{"compound": "Si2GeC3", "space_group": "Cm", "system": "Cm site ordering, fraction of unlike pairs = 36%", "method": "PET-OMat-S (machine-learned potential)", "formation energy [eV/atom]": -0.04}
{"compound": "GaBP2", "space_group": "P3m1", "system": "(11-20)-plane biaxial strain: +1.6%, cell clamped out of plane", "method": "DFT (PBEsol)", "remark": "doubtful: the gap is so narrow that the bands may be crossed or inverted", "calculated smallest direct gap [eV]": 0.374}
{"compound": "C3H3BrO2", "space_group": "Cmc21", "system": "at 2 gigapascals", "experimental value": "C3H3BrO2 (Cmc21) at ambient pressure: volume 12.60 Å³/atom (291 K, diffraction)", "method": "PBEsol+D4", "volume [Å³/atom]": 10.3}
{"compound": "TiZr3Sb4", "space_group": "P3m1", "method": "PBEsol+DMFT", "largest lasting moment of a d shell in the paramagnet [μB]": 0.242, "largest instantaneous moment of a d shell [μB]": 1.687, "mass enhancement of the quasiparticles": 1.119}
{"compound": "CoZn", "space_group": "P4/mmm", "method": "r2SCAN meta-GGA", "remark": "doubtful: it relaxed to a cell whose proportions differ from the given one's by over 8%", "magnetic moment [μB/atom]": 0.81}
{"compound": "BiLaBa2O6", "space_group": "R-3", "method": "HSE06 hybrid DFT", "remark": "doubtful", "hole mass (harmonic mean over directions) [m_e]": 1.103}
{"compound": "Pt6GeSi2", "space_group": "Fmmm", "system": "biaxial ε_∥ = +1.6%, (001) plane", "method": "DFT (PBEsol)", "volume [Å³/atom]": 16.1}
{"compound": "CrTa2Ge3C6", "space_group": "P3m1", "system": "in the Ta2TiGe3C6 lattice", "method": "MACE-MPA-0 (machine-learned potential)", "bulk modulus [GPa]": 144}
{"compound": "Sr3Rh7Cu2", "space_group": "R-3m", "method": "HSE06 hybrid DFT", "formation energy [eV/atom]": -0.21}
{"compound": "C10H15N3O8", "space_group": "P1", "system": "at 4 gigapascals", "experimental value": "C10H15N3O8 (P1) at ambient pressure: volume 8.78 Å³/atom (291 K, diffraction)", "method": "HSE06+D3", "volume [Å³/atom]": 7.4}
{"compound": "GeSi7", "space_group": "I-42m", "method": "r2SCAN meta-GGA", "lowest optical phonon at the zone centre (negative if imaginary) [cm⁻¹]": 138.9}
{"compound": "Mn2CoMg", "space_group": "F-43m", "method": "WC", "remark": "not the ground state; doubtful: it includes the strain energy of another functional's geometry", "formation energy [eV/atom]": 0.37}
{"compound": "Pd3Ti", "space_group": "Pmmn", "system": "biaxial ε_∥ = +1.5%, (001) plane", "method": "DFT (PBEsol)", "remark": "doubtful: the average over energy may be far from the value at the Fermi level itself, and can even change the other way", "density of states within about 0.2 eV of the Fermi level [states/eV per atom]": 0.497}
{"compound": "W2Nb4Si3Ge", "space_group": "Amm2", "method": "r2SCAN meta-GGA", "lattice constant a [Å]": 3.542, "lattice constant b [Å]": 9.355, "lattice constant c [Å]": 9.352, "density [g/cm³]": 9.603, "mean distance to the nearest neighbour [Å]": 2.522}
{"compound": "RaRbF6", "space_group": "P3", "method": "HSE06 hybrid DFT", "remark": "doubtful: it includes the strain energy of another functional's geometry", "energy relative to the Pm-3 order [meV/atom]": -192.2}
{"compound": "Ir2FeHf3", "space_group": "P4/mmm", "method": "DFT (PBEsol)", "formation energy [eV/atom]": -0.72}